tetragonal WSi2 (I4/mmm): calculated and measured properties

C33
- calculated, rev-vdW-DF2: 531 GPa
- calculated, PBE: 530.3 GPa
- calculated, PBE0: 608 GPa
- calculated, PET-MAD-S 1.6 (machine-learned potential): 490.6 GPa
- calculated, MS2: 575 GPa
- calculated, optB88-vdW: 502 GPa
- calculated, vdW-DF2: 438 GPa
- calculated, vdW-DF-cx: 549 GPa
- calculated, optB86b-vdW: 534 GPa
- calculated, HSE06: 599 GPa
- calculated, HSE06+D3: 658 GPa
- calculated, B3LYP: 526 GPa
- calculated, LDA: 576.3 GPa
- calculated, PBEsol: 564 GPa
- measured: 552.3 GPa

C66
- calculated, LAK: 211 GPa
- calculated, LDA: 217 GPa
- calculated, SCAN: 202 GPa
- calculated, PBE: 200 GPa
- calculated, HSE06: 223 GPa
- calculated, OFR2: 213 GPa
- calculated, HSE06+D3: 252 GPa
- calculated, r2SCAN: 217 GPa
- calculated, B3LYP: 188 GPa
- calculated, PBE0: 225 GPa
- calculated, r2SCAN+D3: 228 GPa
- calculated, PBEsol: 213 GPa
- calculated, BEEF-vdW: 206 GPa
- calculated, AM05: 220 GPa
- measured: 217.5 GPa

Poisson's ratio
- calculated, r2SCAN: 0.158
- calculated, PBE+D3: 0.162
- calculated, r2SCAN+D3: 0.157
- calculated, PBE0: 0.156
- calculated, LDA: 0.166
- calculated, rev-vdW-DF2: 0.164
- calculated, vdW-DF3-opt2: 0.164
- calculated, revTPSS: 0.166
- calculated, SevenNet-0 (machine-learned potential): 0.365
- calculated, HSEsol: 0.159
- calculated, PBE: 0.163
- calculated, HSE06: 0.157
- calculated, PBEsol: 0.167
- calculated, B3LYP: 0.155
- measured: 0.15 (single crystal, ultrasonic pulse echo at room temperature)
- measured: 0.14